Computed values

1. tetragonal Ni4W (I4/m): PET-OMat-S (machine-learned potential) volume 12 Å³/atom [experiment: volume = 11.67 Å³/atom (diffraction)]
2. tetragonal AlBP2 (P-4m2), external pressure of 8 GPa: r²SCAN volume 15 Å³/atom
3. trigonal ordered Mg0.125Zn0.875S (P3m1): DFT-LDA volume 19 Å³/atom
4. Sn4S5 (I4/m), +1.2% biaxial strain in the (110) plane: HSE volume 25 Å³/atom
5. triclinic Cu4SSe7Sn2Zn2 (P1), external pressure of 3 GPa: PET-MAD-S 1.6 (machine-learned potential) volume 22 Å³/atom
6. tetragonal Ag4Rh (I4/m): AM05 volume 16 Å³/atom
7. monoclinic BiSb3Te6 (Pm): r²SCAN+D4 volume 34 Å³/atom
8. monoclinic As2Mg (P21/m): r²SCAN volume 20 Å³/atom
9. orthorhombic ordered Ga0.5Al0.5N (Pmc21), biaxially strained by -1% in the (001) plane: HSE volume 11 Å³/atom
10. orthorhombic RuTi3 (Cmcm): SCAN volume 15 Å³/atom
11. zincblende CdTe: AFQMC volume 34 Å³/atom [experiment: volume = 34.01 Å³/atom (diffraction)]
12. rhombohedral Ag2BiCl6Tl (R3), biaxially strained by +2% in the (0001) plane: r²SCAN+SOC volume 29 Å³/atom
13. rhombohedral Hg3SeTe4Zn2 (R3m): PET-OMAD-S (machine-learned potential) volume 31 Å³/atom
14. orthorhombic MnTe (Cmc21): r²SCAN volume 32 Å³/atom [experiment: MnTe (P63/mmc): volume = 26.62 Å³/atom (diffraction)]
15. tetragonal AgAlMg2O4 (I-42m): r²SCAN+rVV10 volume 12 Å³/atom
16. monoclinic Al2Li2SeTe3 (C2): HSE volume 28 Å³/atom